First-principles data

compound  symmetry  case  method  remark  result  experimental value
AgCaPt4  F-43m  -  DFT (PBEsol)  -  compression modulus 173 GPa  -
Cu2GaScO4  P-3m1  -  DFT (PBEsol)  -  ρ 5.383 g/cm^3; average nearest-neighbor distance 1.884 angstrom; unit-cell parameter a 3.092 angstrom; lattice parameter c 11.39 angstrom; mean bond length between the Sc site and its 6 nearest neighbours 2.079 angstrom  -
Cu2MgS4Si  I-42m  -  DD-r²SCANH  -  calculated energy gap 3.23 eV  Cu2MgS4Si (Pmn21): band gap = 3.2 eV (powder, UV/Vis/NIR diffuse reflectance)
AlCl6Cs2Tl  P4/mmm  -  PET-OMAD-S (machine-learned potential)  -  lowest zone-centre optic mode frequency (negative when imaginary) -266.4 cm-1  -
Cd4Hf3O12Sn  P-1  -  TPSS  -  50th-percentile optical transition energy 7.651 eV  -
Zr2Nb2B3  C2/m  -  r2SCAN meta-GGA  -  ΔHf -0.47 eV per atom  -
Ba6In3MgZn2  Immm  -  optB88-vdW  -  density of states within about 0.4 eV of the Fermi energy 0.762 states/eV per atom  -
Y7In2Se3  C2/m  -  OFR2  -  density of states within about 0.4 eV of the Fermi energy 0.839 states/eV per atom  -
O8Ti3W  Immm  -  r2SCAN meta-GGA  doubtful  largest single-site spin moment (m_max) 0.588 Bohr magnetons  -
Pb2CdSnS4  P4mm  -  BEEF-vdW  -  ΔHf -0.56 eV per atom  -
ordered Mg0.5Cd0.5S0.75Se0.25  Cmm2  -  r2SCAN meta-GGA  without LO-TO splitting  highest-frequency Γ mode without LO–TO splitting 336 cm-1  -
Ca5P8  C2/m  -  r2SCAN meta-GGA  -  average electron effective mass 0.49 m_0  -
BC8 Si  -  +1.5% uniaxial strain along [110]  TM  -  volume per atom 17.9 Å3/atom  unstrained Si (Ia-3): volume = 18.26 Å³/atom (diffraction)
C6H6N4O2  P-1  +2% biaxial strain in the (100) plane  rVV10  doubtful  average electron effective mass 2.40 m_0  -
CaCdCu4O6  Pmm2  -  SevenNet-0 (machine-learned potential)  -  volume per atom 12.6 Å3/atom  -
Br2ClCs2IPt  Pm  -  HSE06 hybrid DFT  -  compression modulus 8 GPa  -